compound & symmetry & case & experiment & theory & remark & result \\
\hline
La6 O1 S1 Te4 & C2/m & - & - & BEEF-vdW & - & volume 30 Å³/atom \\
K1 La2 Nb1 O6 & C2/m & +1% equibiaxial strain in (001) & - & r²SCAN & - & energy relative to the unstrained cell 1.951 meV/atom; mean in-plane stress, positive in tension 1.938 GPa \\
C2 Ge2 Si3 & R3m & - & - & LDA & - & calculated band gap 0.0 eV \\
ordered K$_{0.25}$Rb$_{0.75}$ClF & Amm2 & sheared by +1.8% between the [001] and [100] axes & - & MACE-MPA-0 (machine-learned potential) & without LO-TO splitting & top optical phonon 387 cm-1 \\
ordered Cs$_{1.5}$Na$_{1.5}$As & R$\bar{3}$m & - & - & PBEsol & - & volume 39 Å³/atom \\
ordered Ga$_{0.75}$Al$_{0.25}$Sb$_{0.25}$As$_{0.75}$ & Pm & - & - & r²SCAN & - & volume 24 Å³/atom \\
In1 Sb1 Se2 & R$\bar{3}$m & - & - & PBEsol & - & energy of formation -0.3 eV/atom \\
Be1 Cd1 Ge2 P4 & I$\bar{4}$ & - & - & PBE0 & - & calculated band gap 2.4 eV \\
ordered AlP$_{0.25}$As$_{0.25}$Sb$_{0.5}$ & Pmm2 & - & - & r²SCAN & - & lowest optical phonon at the zone centre (negative if imaginary) 63.27 cm⁻¹ \\
ordered Zn$_{0.25}$Cd$_{0.75}$S$_{0.25}$Se$_{0.5}$Te$_{0.25}$ & Cm & - & - & HSE03 & without LO-TO splitting & top optical phonon 262 cm-1 \\
KNdSe2 & R-3m & - & - & PET-OMat-S (machine-learned potential) & - & volume 32 Å³/atom \\
BaCaSe2O6 & R-3 & - & - & r²SCAN & - & mean electron mass 1.91 m_e \\
Ba1 Bi1 O6 Pd1 & P312 & - & - & rMS-RPBEl & - & density of states within about 0.2 eV of the Fermi level 1.019 states/eV per atom \\
S4 Te1 Zr1 & P2/m & sheared by +3.6% between the [100] and [010] axes & - & MGGAC & - & calculated band gap 1.4 eV \\
As2 Lu1 Mg2 & P$\bar{3}$m1 & - & - & LDA & - & density of states within about 0.2 eV of the Fermi level 0.324 states/eV per atom \\
Au2 Pd1 & C2/m & - & - & HSE06 & - & density of states within about 0.2 eV of the Fermi level 0.245 states/eV per atom \\
Hf2ZnN & P63/mmc & - & - & SG4 & - & energy of formation -1.0 eV/atom \\
Cu1 Ir1 Mg4 Sn2 & P$\bar{6}$m2 & - & - & PET-OMAD-S (machine-learned potential) & - & shear modulus (Hill average) 29.09 GPa; Young's modulus (Hill average) 77.45 GPa; elastic constant C11 137.7 GPa; elastic constant C12 100.2 GPa; elastic constant C13 26.67 GPa; elastic constant C33 124.7 GPa \\
HfTaNb & P3m1 & - & - & PBEsol & - & density 13.35 g/cm³; mean distance to the nearest neighbour 2.839 Å; lattice constant a 4.697 Å; lattice constant c 2.945 Å; mean distance from the Hf site to its 14 nearest neighbours 3.081 Å \\
ordered Sn$_{0.25}$Si$_{0.375}$Ge$_{0.375}$ & Pm & +2% [001] uniaxial strain & - & SevenNet-0 (machine-learned potential) & - & lowest optical phonon at the zone centre (negative if imaginary) 51.49 cm⁻¹ \\
W$_2$V$_2$SSe$_7$ & P3m1, trigonal & on the lattice of W2Mo2SSe7 & - & r2SCAN+rVV10 & - & mean distance to the nearest neighbour 2.487 Å; mean distance from the V site to its 6 nearest neighbours 2.456 Å \\
Cl3 Mg1 Rb1 & Pm$\bar{3}$m & +0.5% equibiaxial strain in (110) & unstrained Cl3 Mg1 Rb1 (P63/mmc): volume = 25.54 Å³/atom (diffraction) & PBEsol & - & volume 25 Å³/atom \\
ordered MoSSe$_{0.5}$Te$_{0.5}$ & P3m1 & - & - & rVV10 & - & energy of formation -0.4 eV/atom \\
Al2 S1 Te2 & Imm2 & - & - & DD-r2SCANH & - & calculated band gap 3.6 eV \\